Computed values

Compound  Space group  System  Theory  Remark  Result  expt.
hexagonal Hf2SnN  P63/mmc, hexagonal  fixed Hf2GeN cell  HSE12s  -  density of states within about 0.2 eV of the Fermi level 0.297 states/eV per atom  -
orthorhombic Y2PtAu  Amm2, orthorhombic  -  r²SCAN  -  density of states within about 0.2 eV of the Fermi level 0.608 states/eV per atom; mean Fermi velocity 4.594 10⁵ m/s; Drude plasma energy (mean over directions) 4.226 eV; resistivity times mean free path, ρλ (mean over directions) 15.80 10⁻¹⁶ Ω m²  -
rhombohedral Ti3VC2  R-3m, rhombohedral  -  MACE-MPA-0 (machine-learned potential)  -  lowest optical phonon at the zone centre (negative if imaginary) 169.4 cm⁻¹  -
tetragonal RhIn2  P4/mmm, tetragonal  -  HSE06  -  density of states within about 0.2 eV of the Fermi level 0.384 states/eV per atom; mean Fermi velocity 9.074 10⁵ m/s; shear modulus (Hill average) 48.28 GPa; Young's modulus (Hill average) 126.2 GPa; elastic constant C11 193.1 GPa; elastic constant C12 38.46 GPa  -
stannite Cu2HgSnSe4  I-42m, tetragonal  -  HISS  -  volume 24.5 Å³/atom  volume = 24.25 Å³/atom (diffraction)
VMo2AlC2  P63/mmc  on the lattice of TiMo2AlC2  LAK  -  density of states within about 0.4 eV of the Fermi level 0.610 states/eV per atom  -
hexagonal ZrMoN2  P-6m2, hexagonal  -  PET-OMAD-S (machine-learned potential)  -  volume 10.7 Å³/atom  -
rhombohedral SrAg2Al  R3m, rhombohedral  fixed SrAg2Zn cell  vdW-DF-cx  -  density of states within about 0.2 eV of the Fermi level 0.561 states/eV per atom; mean Fermi velocity 6.167 10⁵ m/s  -
monoclinic AlB2N3  Cm, monoclinic  (001)-plane biaxial strain: +2%  PBEsol0  -  calculated smallest direct gap 5.218 eV  -
orthorhombic Ba2Pt2SnSbGe4  Amm2, orthorhombic  -  PET-OMAD-S (machine-learned potential)  -  shear modulus (Hill average) 33.41 GPa; Young's modulus (Hill average) 87.28 GPa; highest zone-centre vibration of the computed cell 219.8 cm⁻¹; energy of mixing from BaPtSnGe2 and BaPtSbGe2 in the I4mm structure -3.591 meV/atom; Poisson's ratio (Hill average) 0.306; longitudinal speed of sound in a polycrystal 3.723 km/s  -
tetragonal Zr8Pt2CuNi  I4/mmm, tetragonal  -  r2SCAN+rVV10  -  volume 19.3 Å³/atom  -
cubic CaLaZnIn  F-43m, cubic  -  AM05  -  volume 27.0 Å³/atom  -
rhombohedral InGa5Sb6  R3, rhombohedral  (0001)-plane biaxial strain: -1%  PET-OMAD-S (machine-learned potential)  -  energy relative to the unstrained cell 1.929 meV/atom; mean in-plane stress, positive in tension -1.059 GPa  -
tetragonal FePb2  I4/mcm, tetragonal  -  PET-OMat-S (machine-learned potential)  without LO-TO splitting  highest zone-center phonon 135 cm-1  -
rhombohedral Ba2CoGa  R3m, rhombohedral  -  PBEsol+DMFT  -  largest lasting moment of a d shell in the paramagnet 0.365 μB; largest instantaneous moment of a d shell 1.449 μB; mass enhancement of the quasiparticles 1.270  -
monoclinic Al2Se5  C2/m, monoclinic  uniaxial strain ∥ [010]: -1%  SevenNet-0+D3(BJ) (machine-learned potential)  without LO-TO splitting  highest zone-center phonon 402 cm-1  -
RuIr3  P-6m2  -  WC  -  calculated band gap 0.00 eV  -
monoclinic Sr2SiF8  C2/m, monoclinic  -  r²SCAN  -  static dielectric constant 5.9  -
monoclinic TaCoRh  C2/m, monoclinic  -  PET-OMat-S (machine-learned potential)  without LO-TO splitting  highest zone-center phonon 245 cm-1  -
tetragonal Nb5Mo  P4/mmm, tetragonal  -  PET-MAD-S 1.6 (machine-learned potential)  -  shear modulus (Hill average) 24.35 GPa; Young's modulus (Hill average) 68.40 GPa; elastic constant C11 189.7 GPa; elastic constant C12 85.19 GPa; elastic constant C13 88.28 GPa; elastic constant C33 173.8 GPa  -
cubic Rb2LiMoF6  Fm-3m, cubic  fixed K2LiMoF6 cell  PET-OMat-S (machine-learned potential)  without LO-TO splitting  highest zone-center phonon 511 cm-1  -
tetragonal Ti2ZnSn  P4/mmm, tetragonal  -  PET-MAD-S 1.6 (machine-learned potential)  -  volume 17.1 Å³/atom  -
BaLa2O4  Fd-3m  -  r²SCAN  -  static dielectric constant 18.3  -
Sr2Pt2Cd  Immm  -  OFR2  -  density of states within about 0.2 eV of the Fermi level 0.437 states/eV per atom  -
trigonal IrPt2Al2  P-3m1, trigonal  under 10 GPa pressure  r²SCAN  -  lowest optical phonon at the zone centre (negative if imaginary) 134.4 cm⁻¹  -
orthorhombic CdZnS2  Pmc21, orthorhombic  -  GW (G₀W₀@r2SCAN)  -  calculated smallest direct gap 2.764 eV  -
Na2HfO3  C2/c  -  r²SCAN  without LO-TO splitting  highest zone-center phonon 722 cm-1  -
monoclinic As4S5  P21/m, monoclinic  -  r2SCAN+D3(BJ)  -  lowest optical phonon at the zone centre (negative if imaginary) 34.37 cm⁻¹  -
cubic Na2SrOsO6  Fm-3m, cubic  -  AM05  -  calculated band gap 0.92 eV  -
monoclinic NiPt5Cu4Ga2  C2/m, monoclinic  under 8 GPa pressure  SOGGA  -  density of states within about 0.4 eV of the Fermi level 0.428 states/eV per atom  -
tetragonal Na2Fe2OSe2  I4/mmm, tetragonal  -  LDA  doubtful: it includes the strain energy of another functional's geometry  formation energy -0.76 eV/atom  -
orthorhombic Sr2CdS3  Immm, orthorhombic  -  PBEsol  -  bulk modulus 59 GPa  -